DFT results

crystal  symmetry  case  experiment  theory  remark  result
C2SiZr  P3m1, trigonal  -  -  GGA-PBEsol  -  hole mass (harmonic mean over directions) 0.262 m_e
ordered Ba0.5Sr0.5ZrO3  P4mm, tetragonal  cell parameters taken from BaSrTi2O6  -  GGA-PBEsol  -  electron effective mass 0.46 m_e
Pd3ZnO6  Cmmm  -1% uniaxial strain along [010]  -  PET-OMAD-S (machine-learned potential)  -  volume 10.8 Å³/atom
Pt6Ti5W  Cmmm, orthorhombic  -  -  PET-OMat-S (machine-learned potential)  -  shear modulus (Hill average) 91.41 GPa; Young's modulus (Hill average) 237.8 GPa; Poisson's ratio (Hill average) 0.301; longitudinal speed of sound in a polycrystal 4.753 km/s; transverse speed of sound in a polycrystal 2.536 km/s; elastic Debye temperature 338.2 K
Pu4YCo3  I4/mcm  -  -  AM05  doubtful: it includes the strain energy of another functional's geometry  formation energy -0.06 eV/atom
Cu2B2SSe3  Pc  -  -  r²SCAN  -  volume 16.1 Å³/atom
Mo3SSe7Sn  Pm, monoclinic  cell parameters taken from VMo3SSe7  -  DFT-LDA  -  density of states within about 0.4 eV of the Fermi level 0.211 states/eV per atom
GaMn4Nb4Ni4Si3  P-43m, cubic  -  -  HSE  doubtful  formation energy -0.02 eV/atom
NaCl-type InTe  -  -  volume = 29.22 Å³/atom (diffraction)  N12-SX  -  volume 29.5 Å³/atom
ordered CuI0.75Cl0.25  P-43m, cubic  biaxially strained by -1% in the (001) plane  -  GGA-PBEsol  -  hole mass (harmonic mean over directions) 0.446 m_e; energy relative to the unstrained cell 0.770 meV/atom; mean in-plane stress, positive in tension -0.441 GPa
Ag3Ca2O6Ru  C2/m, monoclinic  -  -  MACE-MPA-0 (machine-learned potential)  -  bulk modulus 85 GPa
CoMnPtTi  Pmmm, orthorhombic  -  -  DFT-LDA  doubtful  formation energy -0.45 eV/atom
SbN2F5  Immm  -  -  DFT-LDA  -  theoretical band gap 4.16 eV
YScSe2O6F2  Pm  +1.6% biaxial strain in the (010) plane, other dimensions held  -  r²SCAN  doubtful  hole mass (harmonic mean over directions) 2.274 m_e
ordered PdNiSi0.75Ge0.25  I4mm, tetragonal  -  -  GGA-PBEsol  -  density 8.952 g/cm³; mean distance to the nearest neighbour 2.325 Å; lattice constant a 4.994 Å; lattice constant c 12.16 Å; mean distance from the Ni site to its 12 nearest neighbours 2.543 Å
ordered Hf0.5Zr1.5NiGeSi  Cm, monoclinic  biaxially strained by -1.5% in the (010) plane  -  GGA-PBEsol  -  energy relative to the unstrained cell 5.853 meV/atom; mean in-plane stress, positive in tension -4.061 GPa